{"formula": "CaCu2P2", "sg": "P4/nmm", "xc": "r2SCAN", "nearest-neighbour Cu–P distance [Å]": 2.30, "nearest-neighbour Ca–P distance [Å]": 3.03}
{"formula": "Sr2CdO2I2", "sg": "P21/c", "xc": "r²SCAN+rVV10", "energy above the hull (EAH) [meV atom⁻¹]": 38, "energy of cohesion [eV per atom]": 4.07, "ρ_calc [g/cm3]": 5.43, "formation enthalpy with spin-orbit coupling [eV per atom]": -2.090}
{"formula": "SrCa2Al", "sg": "P4/mmm", "xc": "r2SCAN", "compression modulus [GPa]": 22}
{"formula": "Sc2SnAs", "sg": "Cmcm", "xc": "r2SCAN", "density of states at the Fermi energy including spin-orbit interaction [per eV per atom]": 0.37}
{"formula": "SrAu4Ga2Sn", "sg": "R-3m", "xc": "r2SCAN", "Sr 4d partial density of states at the Fermi level per eV per Sr atom": 0.27, "Au 5d partial density of states at the Fermi level per eV per Au atom": 0.066, "Ga 4s partial density of states at the Fermi level per eV per Ga atom": 0.069, "Ga 4p partial density of states at the Fermi level per eV per Ga atom": 0.40, "Sn 5s partial density of states at the Fermi level per eV per Sn atom": 0.046, "Sn 5p partial density of states at the Fermi level per eV per Sn atom": 0.39}
{"formula": "TlPaOBr4", "sg": "C2/m", "xc": "r²SCAN+rVV10", "magnitude of e²qQ/h at the O site [MHz]": 0.683, "position of the highest-frequency peak in the oxygen NQR spectrum [MHz]": 0.203}
{"formula": "Zr3Ir4", "sg": "R-3", "xc": "r2SCAN", "reflectivity for light of wavelength 450 nm [%]": 49, "reflectivity for light of wavelength 550 nm [%]": 53, "reflectivity for light of wavelength 633 nm [%]": 55, "reflectivity for light of wavelength 650 nm [%]": 56}
{"formula": "Sc2SeO6", "sg": "P321", "xc": "r2SCAN", "shear modulus of elasticity [GPa]": 73.9, "elastic modulus (E) [GPa]": 194, "Poisson ratio": 0.31, "ρ_calc [g/cm3]": 4.42, "incompressibility K [GPa]": 175, "universal anisotropy index A^U": 0.04}
{"formula": "Y4SnGeN2", "sg": "P-6m2", "xc": "r2SCAN", "tin electric field gradient (V_zz) [×10²¹ V/m²]": -35.0, "η of the EFG at Sn": 0.00, "germanium electric field gradient (V_zz) [×10²¹ V/m²]": -23.7, "η of the EFG at Ge": 0.00, "magnitude of e²qQ/h at the Ge site [MHz]": 113, "position of the highest-frequency peak in the germanium NQR spectrum [MHz]": 18.8}
{"formula": "FrCoAmS3", "sg": "Cmcm", "xc": "r²SCAN+rVV10", "ΔE_f [eV per atom]": -1.4}
{"formula": "BaCaZnO3", "sg": "Cmcm", "xc": "r²SCAN shifted to the HSE06 gap", "threshold energy for direct absorption of 1 per micrometer [eV]": 4.40, "computed absorption onset relative to the band gap [eV]": 0.05, "threshold energy for direct absorption of 10 per micrometer [eV]": 5.16, "optical absorption coefficient for vertical transitions at a wavelength of 589 nm [per μm]": 0.00, "theoretical maximum power conversion efficiency of a 0.5 μm thick solar cell from direct absorption [%]": 0.0}
{"formula": "Sr2PbV2O8", "sg": "R3m", "xc": "r²SCAN shifted to the HSE06 gap+SOC", "threshold energy for direct absorption of 1 per micrometer [eV]": 4.59, "computed absorption onset relative to the band gap [eV]": 0.08, "threshold energy for direct absorption of 10 per micrometer [eV]": 4.63, "optical absorption coefficient for vertical transitions at a wavelength of 589 nm [per μm]": 0.00, "theoretical maximum power conversion efficiency of a 0.5 μm thick solar cell from direct absorption [%]": 0.0}
{"formula": "Na2NbI6", "sg": "R-3", "xc": "r²SCAN+rVV10", "sodium electric field gradient (V_zz) [×10²¹ V/m²]": 0.069, "η of the EFG at Na": 0.31, "magnitude of e²qQ/h at the Na site [MHz]": 0.174, "position of the highest-frequency peak in the sodium NQR spectrum [MHz]": 0.088, "niobium electric field gradient (V_zz) [×10²¹ V/m²]": 12.0, "η of the EFG at Nb": 0.15}
{"formula": "K2Ni(CO3)2·4H2O", "sg": "P21/c", "xc": "r²SCAN+U+rVV10", "nearest-neighbour H–O distance [Å]": 0.98, "nearest-neighbour C–O distance [Å]": 1.28, "nearest-neighbour Ni–O distance [Å]": 2.05, "nearest-neighbour K–O distance [Å]": 2.67}
{"formula": "InTiS2", "sg": "P3m1", "xc": "r²SCAN+rVV10", "In 5s partial density of states at the Fermi level per eV per In atom": 0.12, "In 5p partial density of states at the Fermi level per eV per In atom": 0.45, "Ti 3d partial density of states at the Fermi level per eV per Ti atom": 1.19, "S 3p partial density of states at the Fermi level per eV per S atom": 0.11}
{"formula": "PbBi6Te10", "sg": "R-3m", "xc": "r²SCAN+rVV10", "effective mass of electrons [m_e]": 0.24}
{"formula": "SrAgGa2", "sg": "Cmcm", "xc": "r2SCAN", "remark": "metallic, and in good metals electrons carry most of the heat", "B/G": 1.64, "longitudinal speed of sound [km/s]": 3.90, "v_t [km/s]": 2.26, "Debye sound velocity v_D [km/s]": 2.51, "Θ_D [K]": 267, "minimum lattice thermal conductivity [W/m-K]": 0.60}
{"formula": "C16H14Br2N2O2", "sg": "P21/c", "xc": "HSE06", "computed bandgap energy [eV]": 4.5}
{"formula": "NbPtZn", "sg": "Immm", "xc": "r2SCAN", "interband ε_2 at 3 eV": 19, "interband ε_2 at 5 eV": 12}
{"formula": "A-type Lu2O3", "sg": "P-3m1", "xc": "r2SCAN", "volume per atom [A^3/atom]": 13, "expt.": "Lu2O3 (I213): volume = 13.94 Å³/atom (diffraction)"}
{"formula": "Rh(Se2O5)(SeO4)", "sg": "Cc", "xc": "r2SCAN", "elastic tensor component C11 [GPa]": 82.9, "elastic tensor component C12 [GPa]": 42.2, "elastic tensor component C13 [GPa]": 43.5, "elastic tensor component C22 [GPa]": 97.1, "elastic tensor component C23 [GPa]": 38.2, "elastic tensor component C33 [GPa]": 67.1}
{"formula": "Ag2PdBr4", "sg": "Cmce", "xc": "r²SCAN+rVV10", "volume per atom [A^3/atom]": 26}
{"formula": "VWPt4", "sg": "P4/mmm", "xc": "r2SCAN", "nearest-neighbour V–Pt distance [Å]": 2.68, "nearest-neighbour W–Pt distance [Å]": 2.74}
{"formula": "TaV5W4", "sg": "P4/mmm", "xc": "r2SCAN", "mean net atomic charge of Ta from Bader analysis [e]": -0.15, "mean net atomic charge of V from Bader analysis [e]": 0.65, "mean net atomic charge of W from Bader analysis [e]": -0.78}